Computed values

Formula; Symmetry; experimental value; Method; Volume [Å³/atom]
Ba5InGe2; I4/mcm; -; r2SCAN; 41.3
Y4AsTe3; I4/mmm; -; r2SCAN+rVV10; 27.9
CuCr4Se8; F-43m; -; r2SCAN; 20.6
LiScNpS4; Imma; -; r2SCAN; 23.3
ErCo4B; P6/mmm; -; r2SCAN; 12.1
Y2NiCuC; P4/mmm; -; r2SCAN; 17.6
Sc2Ti3Ga4; P2_1/c; -; r2SCAN; 17.9
Cs3V5O14; P31m; -; r2SCAN; 17.4
YbPa3O8; Pm-3m; -; r2SCAN; 13.1
La4AsP2N; Cmcm; -; r2SCAN+rVV10; 27.2
K6I5Br; C2/m; -; r2SCAN+rVV10; 41.6
Cs3Pb2I4Cl3; Imm2; -; r2SCAN+rVV10; 44.9
Sr3Co2WO9; C2/m; -; r2SCAN+U; 12.1
Mg7Ga3; C2/m; -; r2SCAN; 20.0
CsLi2ScI6; R-3; -; r2SCAN+rVV10; 41.9
AgAu8Zn2; C2/m; -; r2SCAN; 16.9
LaIrPdGe2; I-4m2; -; r2SCAN; 19.1
BaAg2SiTe2Se2; C2; -; r2SCAN+rVV10; 28.6
Sc5Ni4Si6; Immm; -; r2SCAN; 15.2
Ca3Pd4Si4; I-43m; -; r2SCAN; 19.5
Ca2FeAgN; P4/mmm; -; r2SCAN; 18.8
Sc3Ru2Rh; P4/mmm; -; r2SCAN; 16.3
K2SeO4; Fddd; K2SeO4 (Pnma): volume 17.19 Å³/atom (diffraction); r2SCAN; 18.3
NbReSi; P-62m; -; r2SCAN; 14.8